First-principles data

Ir-Pb compound Ir₇Pb [Fm3̄m] | r2SCAN | shear modulus (Hill average) 168.9 GPa | Young's modulus (Hill average) 429.6 GPa | elastic constant C11 484.6 GPa | elastic constant C12 227.9 GPa | elastic constant C44 203.0 GPa | Poisson's ratio (Hill average) 0.272
Sr3Mg2Ag2Bi4 [P-3m1] | PET-MAD-S 1.6 (machine-learned potential) | shear modulus (Hill average) 23.67 GPa | Young's modulus (Hill average) 58.39 GPa | elastic constant C11 80.50 GPa | elastic constant C12 28.15 GPa | elastic constant C13 17.43 GPa | elastic constant C33 52.31 GPa
Mg-Au-Cu compound Mg₂AuCu₃ [R3̄m] | EAM (force field) (remark: doubtful: it relaxed to a cell whose proportions differ from the given one's by over 8%) | shear modulus (Hill average) 32.48 GPa | Young's modulus (Hill average) 88.08 GPa | elastic constant C11 135.8 GPa | elastic constant C12 74.95 GPa | elastic constant C13 83.11 GPa | elastic constant C33 172.0 GPa
InSbSSe2 [P3m1] | PET-OMAD-S+D3(BJ) (machine-learned potential) | shear modulus (Hill average) 23.24 GPa | Young's modulus (Hill average) 60.94 GPa | elastic constant C11 94.98 GPa | elastic constant C12 35.71 GPa | elastic constant C13 32.98 GPa | elastic constant C33 90.51 GPa
Bi₂S₃ (bismuth sulfide) [P2₁/m] | r2SCAN | shear modulus (Hill average) 10.63 GPa | Young's modulus (Hill average) 27.40 GPa | Poisson's ratio (Hill average) 0.288 | longitudinal speed of sound in a polycrystal 2.476 km/s | transverse speed of sound in a polycrystal 1.350 km/s; vs expt.: Bi2S3 (Pnma): Young's modulus 41.5 GPa, longitudinal speed of sound 2.864 km/s, transverse speed of sound 1.6 km/s
SrPdF6 [R-3] | r2SCAN | shear modulus (Hill average) 8.17 GPa | Young's modulus (Hill average) 21.95 GPa | elastic constant C11 34.40 GPa | elastic constant C12 13.74 GPa | elastic constant C13 17.98 GPa
In₂BAl₂P₅ [I4̄m2] | MACE-MPA-0 (machine-learned potential) | shear modulus (Hill average) 32.83 GPa | Young's modulus (Hill average) 87.19 GPa | elastic constant C11 138.1 GPa | elastic constant C12 35.35 GPa | elastic constant C13 73.74 GPa | elastic constant C33 122.2 GPa
Mg₂SnCdS₄ (magnesium tin cadmium sulfide) [C2/m] | PET-MAD-S 1.6 (machine-learned potential) | shear modulus (Hill average) 40.51 GPa | Young's modulus (Hill average) 101.9 GPa | Poisson's ratio (Hill average) 0.257 | longitudinal speed of sound in a polycrystal 5.417 km/s | transverse speed of sound in a polycrystal 3.098 km/s | elastic Debye temperature 377.1 K